Computed values

formula  space group  case  method  remark  result  experimental value
rhombohedral In4Al2P3As3  R3, No. 146  -  PET-OMAD-S (machine-learned potential)  -  ΔH_f -0.27 eV atom⁻¹  -
Sc6Sb3AsSe2  C2/m  (010) surface, 5.9 Å film  r²SCAN+D3(BJ)  -  E_surf 1.23 J/m²  -
tetragonal Hg3SeTe2(1 0 0) surface  I-4m2, No. 119  4.5 Å slab  PBEsol+D3  -  EA 3.83 eV  -
monoclinic SrBiBS4  C2/m, No. 12  -  r²SCAN  -  calculated smallest valence-to-conduction band gap at the same k-point 2.210 eV  -
rhombohedral Ag2Cr3TaS8  R-3m, No. 166  neutral vacancy on the silver sublattice, cell size N_atoms = 28  PBEsol  -  average outward displacement of the defect's nearest neighbors -0.123 Å; maximum change in position of a host atom 0.315 Å  -
Ca2Pt4ZnSn3  P-4m2  neutral Pt interstitial, 30-atom cell  BEEF-vdW  -  DOS within ~0.4 eV of E_F 0.474 states/eV per atom  -
orthorhombic CoNi2Cu3Al6  Cmmm, No. 65  neutral vacancy on the aluminum sublattice (14-fold site), cell size N_atoms = 24  PBEsol  -  DOS within ~0.4 eV of E_F 0.404 states/eV per atom; total magnetic moment per cell 0.000 μB; highest spin magnetic moment among all atomic sites 0.000 μB  -
Pb8Sn2Se5Te5  P1  S substituting for Te (site 2 of 5), 1 in 10  HSE06  -  calculated widest band gap in the vicinity of the Fermi level 0.549 eV; calculated electronic gap between occupied and empty levels 0.549 eV  -
orthorhombic MgZnO2(1 0 0) surface  Pmma, No. 51  6.4 Å slab  r²SCAN  -  ionisation energy 5.29 eV  -
Nb3Al2C  P4132  Ni substituting for Al, 1 in 8  SCAN  doubtful: it includes the strain energy of another functional's geometry  substitution energy -0.08 eV  -
Pt9Zn2In  P4/mmm  neutral Zn vacancy, 24-atom cell  WC  -  DOS within ~0.4 eV of E_F 0.805 states/eV per atom  -
cubic CaRhP(0 0 1) surface  P2_13, No. 198  12.3 Å slab  PBEsol  -  DOS within ~0.2 eV of E_F 0.507 states/eV per atom  -
hexagonal Zr6Al2P(10-10) surface  P-62m, No. 189  6.5 Å slab  HSE06  -  electron work function 3.74 eV  -
Ir2ZnAl  -  thin film exposing the (110) face, approx. thickness 13 Å, Co instead of the outermost Ir  r²SCAN  -  net magnetic moment μ 0.21 μ_B/atom  -
monoclinic ZrTiS4  P2/m, No. 10  ultrathin sheet, 2 layers thick  HSE06+D3  -  EA 5.51 eV  -
orthorhombic SrNiIn4(1 1 0) surface  Cmcm, No. 63  4.3 Å slab  HSE06  doubtful  DOS within ~0.2 eV of E_F 0.533 states/eV per atom  -
Tl2TcF6  P-3m1  Cd substituting for Tl, 1 in 6  LDA  doubtful: the average over energy may be far from the value at the Fermi level itself, and can even change the other way  DOS within ~0.4 eV of E_F 0.899 states/eV per atom  -
K2CdGeSe4  I-4  (100) surface, 11.3 Å film  PET-OMat-S (machine-learned potential)  -  E_surf 0.18 J/m²  -
NbSeSI2  P-1  -  r²SCAN+rVV10  -  hole effective mass m_h* harmonically averaged over directions 1.451 m₀  -
hexagonal K3Bi(0001) surface  P6_3/mmc, No. 194  5.4 Å slab  PBEsol  -  E_surf 0.19 J/m²  -
tetragonal Ag4SnSb(1 1 0) surface  P4/mmm, No. 123  10.5 Å slab  HSE06  -  electron work function 4.39 eV  -
Ca2MgPt7P3  I-4m2  neutral Ca vacancy, 26-atom cell  r²SCAN+rVV10  -  DOS within ~0.4 eV of E_F 0.345 states/eV per atom  -
Fe2PtAl3  P4/mmm  -  MACE-MPA-0 (machine-learned potential)  -  average volume per atom 12.5 Å³/atom  -
Li2UN2  P-3m1  (10-11) surface, 10.5 Å film  r²SCAN  doubtful: it includes the strain energy of another functional's geometry  E_surf 0.68 J/m²  -
monoclinic CoNiPtCu4  C2/c, No. 15  -  r²SCAN  doubtful: it includes the strain energy of another functional's geometry  ΔH_f 0.01 eV atom⁻¹  -
hexagonal Ni2Ge  P6_3/mmc, No. 194  -  r²SCAN+rVV10  -  DOS within ~0.4 eV of E_F 0.550 states/eV per atom  -
monoclinic FeNiB2(0 1 0) surface  P2_1/m, No. 11  9.0 Å slab  r²SCAN  -  DOS within ~0.2 eV of E_F 0.473 states/eV per atom; spin polarization near E_F -8.69 %; highest spin magnetic moment among all atomic sites 2.168 μB  -
triclinic In3GaAl2N3AsP2  P1, No. 1  -  r²SCAN  -  calculated electronic band gap 0.00 eV  -
tetragonal V3Cr5  P4/mmm, No. 123  -  LDA+U  -  DOS within ~0.4 eV of E_F 0.724 states/eV per atom  -
rhombohedral KTlCl2  R-3m, No. 166  neutral interstitial chlorine, cell size N_atoms = 28  LDA  -  total magnetic moment per cell 0.999 μB; highest spin magnetic moment among all atomic sites 0.185 μB  -
triclinic ZrTiTe6  P-1, No. 2  -  rVV10  -  ΔH_f -0.54 eV atom⁻¹  -
Pb2FeTaO6  Amm2  -  vdW-DF  not the ground state; doubtful: the moment doesn't fit the electron count, so bands are partly filled on this k-mesh  highest spin magnetic moment among all atomic sites 3.848 μB  Pb2FeTaO6 (alloy, R3m): ordered moment = 3.08 μB (for Fe, 10 K, neutron powder diffraction)